First-principles data

YFeGe [P4/nmm]
functional: DFT (PBEsol)
lattice parameter a: 4.060 Å
length of lattice vector c: 6.447 Å
ρ: 6.792 g cm⁻³
mean nearest-neighbor separation: 2.542 Å

Rb2BaSn2Se4 [C2/m]
functional: HSE06 hybrid DFT
lattice parameter a: 18.64 Å
lattice constant b: 4.310 Å
length of lattice vector c: 8.905 Å
ρ: 4.508 g cm⁻³
mean nearest-neighbor separation: 2.927 Å
β (conventional cell): 117.5 degrees

Mg2Cu3Si-type Mn2Co3Ge, under biaxial strain of -1.5% in the (11-20) plane
functional: r2SCAN meta-GGA
lattice parameter a: 4.728 Å
length of lattice vector c: 7.676 Å
ρ: 7.928 g cm⁻³
mean nearest-neighbor separation: 2.441 Å
distance from manganese to the closest atom in its first coordination shell: 2.736 Å
maximum first-shell bond length around manganese: 2.958 Å
measured: unstrained Mn2Co3Ge (P63/mmc): a = 4.803, c = 7.739 Å (X-ray diffraction)

ZnSe [R3m], +0.5% biaxial strain in the (0001) plane
functional: HSE06 hybrid DFT
lattice parameter a: 4.048 Å
length of lattice vector c: 39.42 Å
ρ: 5.143 g cm⁻³
mean nearest-neighbor separation: 2.472 Å
distance from zinc to the closest atom in its first coordination shell: 2.470 Å
maximum first-shell bond length around zinc: 2.475 Å
measured: unstrained ZnSe (F-43m): density = 5.266 g/cm³

W2Mo2Se3Te5 [Cm], at 8 GPa
functional: r2SCAN+rVV10
lattice parameter a: 26.46 Å
lattice constant b: 3.362 Å
length of lattice vector c: 5.818 Å
ρ: 9.435 g cm⁻³
mean nearest-neighbor separation: 2.584 Å
distance from molybdenum to the closest atom in its first coordination shell: 2.521 Å

MoSeTe [Pm]
functional: r2SCAN+D3(BJ)
lattice parameter a: 6.075 Å
lattice constant b: 3.392 Å
length of lattice vector c: 13.57 Å
ρ: 7.189 g cm⁻³
mean nearest-neighbor separation: 2.625 Å
β (conventional cell): 91.55 degrees

HfIr5Al4 [P4/mmm], +2.25% uniaxial strain along [001]
functional: r2SCAN meta-GGA
lattice parameter a: 2.955 Å
length of lattice vector c: 16.36 Å
ρ: 14.50 g cm⁻³
mean nearest-neighbor separation: 2.619 Å
distance from hafnium to the closest atom in its first coordination shell: 2.859 Å
maximum first-shell bond length around hafnium: 2.955 Å

MnP-type MoAs [Pnma], +1.5% uniaxial strain along [010]
functional: r2SCAN meta-GGA
lattice parameter a: 6.012 Å
lattice constant b: 3.431 Å
length of lattice vector c: 6.351 Å
ρ: 8.665 g cm⁻³
mean nearest-neighbor separation: 2.536 Å
distance from arsenic to the closest atom in its first coordination shell: 2.536 Å

Ga7AlTeSe7 [P3m1], pressure: 1 GPa
functional: HSE06+D3
lattice parameter a: 3.776 Å
length of lattice vector c: 32.12 Å
ρ: 5.006 g cm⁻³
mean nearest-neighbor separation: 2.457 Å
distance from aluminum to the closest atom in its first coordination shell: 2.445 Å
maximum first-shell bond length around aluminum: 2.485 Å

Sc4SiGeS2 [P2/m]
functional: r2SCAN meta-GGA
lattice parameter a: 6.528 Å
lattice constant b: 3.770 Å
length of lattice vector c: 6.675 Å
ρ: 3.686 g cm⁻³
mean nearest-neighbor separation: 2.684 Å
β (conventional cell): 109.0 degrees

SrZn2Sb2 [P-3m1], uniaxial [1-100] strain of -1.2%
functional: r2SCAN meta-GGA
lattice parameter a: 4.474 Å
length of lattice vector c: 7.755 Å
ρ: 5.664 g cm⁻³
mean nearest-neighbor separation: 2.816 Å
distance from zinc to the closest atom in its first coordination shell: 2.689 Å
maximum first-shell bond length around zinc: 2.800 Å
measured: unstrained SrZn2Sb2 (P-3m1): a = 4.503, c = 7.721 Å (polycrystal)

NbV3O10 [P1], at 1.5 GPa
functional: r2SCAN meta-GGA
lattice parameter a: 5.403 Å
lattice constant b: 5.402 Å
length of lattice vector c: 6.247 Å
ρ: 3.879 g cm⁻³
mean nearest-neighbor separation: 1.723 Å
distance from vanadium to the closest atom in its first coordination shell: 1.598 Å

Sc4TiCd5 [P4/mmm], under biaxial strain of +1% in the (110) plane
functional: DFT (PBEsol)
lattice parameter a: 3.458 Å
length of lattice vector c: 17.40 Å
ρ: 6.304 g cm⁻³
mean nearest-neighbor separation: 2.972 Å
distance from cadmium to the closest atom in its first coordination shell: 2.890 Å
maximum first-shell bond length around cadmium: 3.550 Å

ordered W0.5Mo0.5O3 [Cmmm]
functional: r2SCAN meta-GGA
lattice parameter a: 7.393 Å
lattice constant b: 12.81 Å
length of lattice vector c: 7.602 Å
ρ: 5.201 g cm⁻³
mean nearest-neighbor separation: 1.900 Å

MnCu2 [Cmcm]
functional: r2SCAN meta-GGA
remark: doubtful
lattice parameter a: 8.074 Å
average of the 12 shortest interatomic distances from the Mn site: 2.643 Å

Ag4InSn2Sb [I4/mmm]
functional: DFT (PBEsol)
lattice parameter a: 5.677 Å
length of lattice vector c: 11.33 Å
ρ: 8.234 g cm⁻³
mean nearest-neighbor separation: 2.817 Å